First-principles data

[GGA-PBE] TiBiSc2O6 in #146, lattice fixed to that of TiBiFe2O6: maximum local spin moment = 0.308 Bohr magnetons
[r2SCAN meta-GGA] Pb2SnNb3O9 in #164, biaxial ε∥ = +1.6%, (0001) plane: unit-cell edge length a = 5.840 Å, unit-cell parameter c = 6.810 Å, ρ_calc = 7.891 g/cm3, mean NN distance = 2.188 Å, min. Sn–1NN distance = 2.826 Å, longest center-to-vertex distance in the Sn coordination polyhedron = 2.920 Å
[HSEsol] ordered Al0.5In0.5N in #156: computed band gap = 1.93 eV [lab value: Al0.5In0.5N (alloy, wurtzite, P63mc): optical gap = 2.56 eV (film, sputtered on sapphire, degenerate n-type 10^20-10^21 cm-3, Burstein-Moss shifted)]
[PET-OMAD-S (machine-learned potential)] ordered Si0.5Sn0.5 in #186: Voigt–Reuss–Hill shear modulus = 29.26 GPa, VRH Young's modulus = 75.13 GPa, single-crystal elastic constant C11 = 97.18 GPa, single-crystal elastic constant C12 = 40.95 GPa, single-crystal elastic constant C13 = 33.16 GPa, single-crystal elastic constant C33 = 112.4 GPa
[HSE06@PBE] perovskite CaHfO3, biaxial ε∥ = +1.5%, (100) plane: computed lowest direct band-gap energy E_dir = 6.394 eV
[GGA-PBE] KLiAu2S2 in #38: reciprocal of the direction-averaged inverse hole effective mass = 1.046 m₀
[TPSS] 4H-SiC, biaxial ε∥ = +1.6%, (11-20) plane: me* = 0.35 m₀ [lab value: unstrained SiC (4H, P63mc): electron mass = 0.36 m_e (300 K)]
[rVV10] Ge4SSe2Te in #6, biaxial ε∥ = +1.5%, (001) plane: mean atomic volume = 26.3 Å3/atom
[GFN1-xTB (tight binding)] In3Ga3P5As in #156: lowest zone-centre optic mode frequency (negative when imaginary) = 22.03 cm-1
[MACE-MPA-0 (machine-learned potential)] Li2PdO2 in #71, -2.25% uniaxial strain parallel to [010]: mean atomic volume = 10.7 Å3/atom [lab value: unstrained Li2PdO2 (Immm): volume = 10.41 Å³/atom (diffraction)]
[r2SCAN meta-GGA] KLaV2O7 in #123: net magnetic moment μ = 0.00 μB per atom
[DFT-LDA] HfO2 in #225, lattice fixed to that of CeO2: mean NN distance = 2.323 Å, average distance from the Hf site to its 8 nearest neighbors = 2.323 Å